Calculated properties

| Formula | Space group | expt. | Method | Calculated energy band gap [eV] |
|---|---|---|---|---|
| PdSrRbF6 | Imma, orthorhombic | - | HSE06 | 3.3 |
| hexagonal manganese(II) telluride | - | optical gap = 1.3 eV (NiAs type, approximate value) | r²SCAN | 0.8 |
| SiOF2 | Pbcm, orthorhombic | - | HSE06 | 8.6 |
| MnCs2P4O12 | P2_1/c, monoclinic | - | r²SCAN+U | 4.7 |
| BaVO3 | C2221 | - | HSE06 | 2.1 |
| InPtBiO6 | P4_2nm, tetragonal | - | HSE06 | 1.0 |
| PuNaFr2I6 | Fm-3m, cubic | - | HSE06 | 3.0 |
| MgGd2O2Se2 | P4_2/nmc, tetragonal | - | HSE06 | 3.4 |
| AlCsSe2 | C2/c, monoclinic | - | HSE06 | 3.9 |
| tetragonal spinel iron(II) chromite | - | FeCr2O4 (Fddd): band gap = 2.5 eV (single crystal, 10 K, optical conductivity onset from reflectivity) | HSE06 | 2.7 |
| In2Cd3F8 | C2/m, monoclinic | - | r²SCAN+rVV10 | 1.9 |
| PdTiSi | Pnma, orthorhombic | - | HSE06 | 0.0 |